DFT-r2SCAN gives a (010) film of Ta2NbAsP2 (about 15 Å thick ({10-10} on the underlying hexagonal axes), with V for the outermost Ta) a magnetic moment of 0.24 μB per atom.

r²SCAN+rVV10 predicts that orthorhombic Y<sub>3</sub>IrO<sub>7</sub> (Cmcm, no. 63) has a magnetic moment of 0.18 μB per atom.

DFT (LDA) gives a (10-10) slab of Mn<sub>2</sub>AlO<sub>6</sub> (film thickness ~8 Å, plane indexed on the ordered lattice, Cr replacing the outermost Mn atoms) a magnetic moment of 0.22 μB per atom.

DFT-PBEsol predicts that tetragonal NdCuAl<sub>3</sub> (100) (I4mm, no. 107) (t<sub>film</sub> = 4.2 Å) has a magnetic moment of 0.74 μB per atom.

DFT-HSE06 gives a (100) slab of VZnGa<sub>2</sub> (thickness ≈ 9 Å, Nb substituted for the outermost V) a magnetic moment of 0.25 μB per atom.

DFT-HSE06 gives the (11-20) surface of ZrFeSb (P63mc) (10.8 Å film) a magnetic moment of 0.69 μB per atom.

DFT-HSE06 predicts that monoclinic KFeAgF<sub>6</sub> (100) (C2, no. 5) (t<sub>film</sub> = 8.8 Å) has a magnetic moment of 0.44 μB per atom.

DFT-PBEsol predicts that tetragonal Ru<sub>2</sub>CoAl<sub>2</sub> (001) (I4/mmm, no. 139) (t<sub>film</sub> = 14.0 Å) has a magnetic moment of 0.53 μB per atom.

rSCAN gives orthorhombic TiV<sub>2</sub>Ta<sub>3</sub>Ge<sub>3</sub> (Amm2, no. 38) a magnetic moment of 0.36 μB per atom.

r²SCAN+rVV10 predicts that cubic BaFeO3 (Pm-3m) has a magnetic moment of 0.80 μB per atom. Experiment gives it a saturation moment per atom of 0.7 μB (cubic perovskite, powder, in a saturating field, magnetisation).

HISS gives monoclinic Mn<sub>3</sub>IrRhSe<sub>8</sub> (Cm, no. 8) (remark: not the ground state) a magnetic moment of 0.85 μB per atom.

DFT-HSE06 gives rhombohedral Sc<sub>6</sub>MnZnN<sub>2</sub> (R32, no. 155) a magnetic moment of 0.47 μB per atom.

r²SCAN+rVV10 predicts that the (11-20) surface of NiAgCu3 (R3m) (3.9 Å film) has a magnetic moment of 0.15 μB per atom.

DFT-r2SCAN gives the (110) surface of Nb2CrMn (Fm-3m) (6.5 Å film) a magnetic moment of 0.73 μB per atom.

v2-sregTM predicts that TmZnSn2 (P4/nmm) has a magnetic moment of 0.35 μB per atom.

PBEsol+SOC gives tetragonal Ti<sub>4</sub>VN<sub>4</sub> (001) (I4/m, no. 87) (t<sub>film</sub> = 6.3 Å) a magnetic moment of 0.09 μB per atom.